DFT results

formula, space group, case, functional, remark, result, lab value
ZrTiAs2Br2, P2/m, -, PBE+D3(BJ), -, V/N 22.7 Å³/atom, -
(11-20) MnSiSb2 surface, P3m1, 4.0-Å-thick slab, DFT (PBEsol), -, magnetic moment per atom 1.23 μB per atom, -
NiSi, Pmmn, -, SevenNet-l3i5 (machine-learned potential), doubtful: it relaxed to a cell whose proportions differ from the given one's by over 8%, ΔE_f -0.46 eV per atom, NiSi (Pnma): formation enthalpy = -21.41 kcal/mol (298 K)
(110) CuIn4 surface, Ccce, 11.0-Å-thick slab, DFT-LDA, -, work function φ 4.30 eV, -
AgPt3Au2, C2, -, DFT (r2SCAN), -, ΔE_f 0.02 eV per atom, -
Al4P3As, R3m, -, HSE03, -, computed widest band gap in the vicinity of the Fermi level 1.825 eV; computed energy gap between occupied and unoccupied states 1.825 eV, -
ordered Sn0.25Ge0.75, P3m1, -, PET-OMat-S (machine-learned potential), -, V/N 27.1 Å³/atom, -
TaSe2, P6_3/mmc, "ultrathin sheet, number of layers: 3", PBE+D3(BJ), -, work function φ 5.40 eV, "TaSe2 (P63/mmc): work function = 5.5 eV (film, 4 layers, in-situ ultraviolet photoemission)"